First-principles data

ordered LaP₀.₈As₀.₂ in #71
functional: r2SCAN meta-GGA
lattice constant a: 4.311 Å
lattice constant b: 6.099 Å
lattice constant c: 21.56 Å
density: 5.235 g/cm³
mean distance to the nearest neighbour: 3.036 Å
mean distance from La to its 6 nearest neighbours: 3.049 Å

Ga7N3As4 in R3
functional: HSE06 hybrid DFT
lattice constant a: 9.609 Å
lattice constant c: 8.938 Å
density: 5.784 g/cm³
mean distance to the nearest neighbour: 2.138 Å
mean distance from As to its 4 nearest neighbours: 2.422 Å

TiZrGeS₆ in #156
functional: r²SCAN+rVV10
lattice constant a: 3.504 Å
lattice constant c: 17.40 Å
density: 3.626 g/cm³
mean distance to the nearest neighbour: 2.470 Å

rock-salt NaBr in #225
functional: r2SCAN meta-GGA
lattice constant a: 5.932 Å
density: 3.274 g/cm³
mean distance to the nearest neighbour: 2.966 Å
mean distance from Br to its 6 nearest neighbours: 2.966 Å
lab value: a = 5.97 Å, density 3.2 g/cm³ (cubic, 298 K)

ordered AlAs₀.₂Sb₀.₈ in #160, +3% [11̄00] uniaxial strain
functional: HSE06 hybrid DFT
lattice constant a: 4.383 Å
lattice constant c: 52.35 Å
density: 4.064 g/cm³
mean distance to the nearest neighbour: 2.613 Å
shortest distance from As to its first shell of neighbours: 2.472 Å
longest distance from As to its first shell of neighbours: 2.633 Å

RbBrF₂ in #194, (0001)-plane biaxial strain: +1%
functional: HSE06 hybrid DFT
lattice constant a: 4.638 Å
lattice constant c: 12.13 Å
density: 2.990 g/cm³
mean distance to the nearest neighbour: 2.191 Å
shortest distance from Br to its first shell of neighbours: 1.959 Å
longest distance from Br to its first shell of neighbours: 1.959 Å

CdCuAgSiS₄ in #82
functional: r2SCAN meta-GGA
lattice constant a: 5.554 Å
lattice constant c: 10.66 Å
density: 4.444 g/cm³
mean distance to the nearest neighbour: 2.265 Å

cubic Laves phase Cr₂Ta
functional: r2SCAN meta-GGA
lattice constant a: 6.894 Å
density: 11.55 g/cm³
mean distance to the nearest neighbour: 2.578 Å
lab value: a = 6.947 Å (MgCu2 type); Cr2Ta (C14, P63/mmc): density 11.2 g/cm³

intermetallic RuRh₅ in #10
functional: r2SCAN meta-GGA
lattice constant a: 3.795 Å
lattice constant b: 3.800 Å
lattice constant c: 5.997 Å
density: 12.46 g/cm³
mean distance to the nearest neighbour: 2.661 Å
mean distance from Ru to its 12 nearest neighbours: 2.672 Å

Ti2NiAu in P4mm
functional: r2SCAN meta-GGA
lattice constant a: 3.166 Å
lattice constant c: 6.024 Å
density: 9.664 g/cm³
mean distance to the nearest neighbour: 2.620 Å

ordered Cd₀.₂₅Zn₀.₇₅O in #115, +0.5% [001] uniaxial strain
functional: HSE06 hybrid DFT
lattice constant a: 3.298 Å
lattice constant c: 9.500 Å
density: 5.987 g/cm³
mean distance to the nearest neighbour: 2.011 Å
shortest distance from Zn to its first shell of neighbours: 1.986 Å
longest distance from Zn to its first shell of neighbours: 1.988 Å

damiaoite (In₂Pt)
functional: r2SCAN meta-GGA
lattice constant a: 6.406 Å
density: 10.73 g/cm³
mean distance to the nearest neighbour: 2.774 Å
lab value: a = 6.353 Å (diffraction), density 10.94 g/cm³ (damiaoite)

PbIn₂Br₂I₂ in #12, (100)-plane biaxial strain: +2.4%
functional: r2SCAN meta-GGA
lattice constant a: 15.86 Å
lattice constant b: 4.578 Å
lattice constant c: 8.419 Å
density: 5.041 g/cm³
mean distance to the nearest neighbour: 3.188 Å
shortest distance from Pb to its first shell of neighbours: 3.077 Å

double perovskite NbScBa₂O₆ in #225
functional: HSE06 hybrid DFT
lattice constant a: 8.217 Å
density: 6.088 g/cm³
mean distance to the nearest neighbour: 2.185 Å
lab value: a = 8.234 Å (X-ray powder diffraction)

Sc₆P₃TeSe₂ in #12
functional: r2SCAN meta-GGA
lattice constant a: 6.641 Å
lattice constant b: 11.49 Å
lattice constant c: 6.786 Å
density: 4.397 g/cm³
mean distance to the nearest neighbour: 2.648 Å
β of the conventional cell: 109.1 °

AlB2-type HfB₂ in #191, -3% [112̄0] uniaxial strain
functional: r2SCAN meta-GGA
lattice constant a: 3.116 Å
lattice constant c: 3.508 Å
density: 11.45 g/cm³
mean distance to the nearest neighbour: 2.011 Å
shortest distance from B to its first shell of neighbours: 1.770 Å
longest distance from B to its first shell of neighbours: 1.815 Å
lab value: unstrained HfB2 (AlB2 type, P6/mmm): density 11.2 g/cm³ (X-ray density); unstrained HfB2 (hexagonal, P6/mmm): a = 3.142, c = 3.476 Å

hafnium zirconium nickel sulfide HfZrNiS₄ in #8
functional: r2SCAN meta-GGA
lattice constant a: 13.18 Å
lattice constant b: 3.673 Å
lattice constant c: 6.277 Å
density: 5.662 g/cm³
mean distance to the nearest neighbour: 2.355 Å
β of the conventional cell: 118.2 °

ScGaO3 in Pcca
functional: HSE06 hybrid DFT
lattice constant a: 5.119 Å
lattice constant b: 4.918 Å
lattice constant c: 9.269 Å
density: 4.630 g/cm³
mean distance to the nearest neighbour: 1.863 Å
mean distance from Sc to its 6 nearest neighbours: 2.155 Å

SnSi₆C in #111, (001)-plane biaxial strain: +1.2%
functional: r2SCAN meta-GGA
lattice constant a: 5.405 Å
lattice constant c: 5.180 Å
density: 3.284 g/cm³
mean distance to the nearest neighbour: 2.176 Å
shortest distance from Sn to its first shell of neighbours: 2.507 Å
longest distance from Sn to its first shell of neighbours: 2.507 Å

ordered Ba₀.₅Sr₀.₅ in #65
functional: r2SCAN meta-GGA
lattice constant a: 5.024 Å
lattice constant b: 6.901 Å
lattice constant c: 6.911 Å
density: 3.118 g/cm³
mean distance to the nearest neighbour: 4.268 Å

YSO in Cmce
functional: r2SCAN meta-GGA
lattice constant a: 12.41 Å
lattice constant b: 5.668 Å
lattice constant c: 5.659 Å
density: 4.569 g/cm³
mean distance to the nearest neighbour: 2.189 Å

Au₄Tl₂KRbTe₄ in #12
functional: DFT (PBEsol)
lattice constant a: 20.84 Å
lattice constant b: 4.667 Å
lattice constant c: 8.075 Å
density: 8.398 g/cm³
mean distance to the nearest neighbour: 2.979 Å
β of the conventional cell: 112.7 °

Ba2LaZrO6 in C2/m, -0.8% uniaxial strain along [010]
functional: r2SCAN meta-GGA
lattice constant a: 10.69 Å
lattice constant b: 6.117 Å
lattice constant c: 6.258 Å
density: 5.945 g/cm³
mean distance to the nearest neighbour: 2.243 Å
shortest distance from Zr to its first shell of neighbours: 2.097 Å

ordered YTe₀.₅S₀.₅ in #194
functional: r2SCAN meta-GGA
lattice constant a: 4.055 Å
lattice constant c: 13.99 Å
density: 5.625 g/cm³
mean distance to the nearest neighbour: 2.839 Å

sodium lithium molybdenum fluoride NaLi₂MoF₆ in #148
functional: HSE06 hybrid DFT
lattice constant a: 5.318 Å
lattice constant c: 14.91 Å
density: 3.366 g/cm³
mean distance to the nearest neighbour: 1.934 Å
shortest distance from F to its first shell of neighbours: 1.874 Å
longest distance from F to its first shell of neighbours: 2.408 Å

Hg₄Zn₂Se₅Te in #156
functional: r2SCAN meta-GGA
lattice constant a: 4.275 Å
lattice constant c: 21.36 Å
density: 7.152 g/cm³
mean distance to the nearest neighbour: 2.593 Å
shortest distance from Te to its first shell of neighbours: 2.656 Å
longest distance from Te to its first shell of neighbours: 2.779 Å

intermetallic Ni₃In₂Bi in #187
functional: r2SCAN meta-GGA
lattice constant a: 5.315 Å
lattice constant c: 4.362 Å
density: 9.567 g/cm³
mean distance to the nearest neighbour: 2.640 Å

intermetallic CoCu in #38
functional: DFT (PBEsol)
lattice constant a: 4.060 Å
lattice constant b: 7.431 Å
lattice constant c: 4.320 Å

iron copper sulfide FeCu₄S₄ in #121
functional: r2SCAN meta-GGA
lattice constant a: 5.333 Å
lattice constant c: 10.53 Å
density: 4.860 g/cm³
mean distance to the nearest neighbour: 2.290 Å
shortest distance from Cu to its first shell of neighbours: 2.293 Å
longest distance from Cu to its first shell of neighbours: 2.302 Å

intermetallic ScAuAg in #107
functional: r2SCAN meta-GGA
lattice constant a: 3.540 Å
lattice constant c: 8.809 Å
density: 10.53 g/cm³
mean distance to the nearest neighbour: 2.871 Å
mean distance from Au to its 10 nearest neighbours: 2.904 Å

SnHf₂SSe₅ in #8
functional: rVV10
lattice constant a: 6.678 Å
lattice constant b: 11.43 Å
lattice constant c: 6.135 Å
density: 6.399 g/cm³
mean distance to the nearest neighbour: 2.652 Å
β of the conventional cell: 90.62 °

monoclinic Cu₂GeS₃ in #9
functional: DFT (PBEsol)
lattice constant a: 6.383 Å
lattice constant b: 11.12 Å
lattice constant c: 6.418 Å
density: 4.569 g/cm³
mean distance to the nearest neighbour: 2.240 Å
β of the conventional cell: 109.2 °
lab value: a = 5.3 Å (on the paper's own axes), density 4.36 g/cm³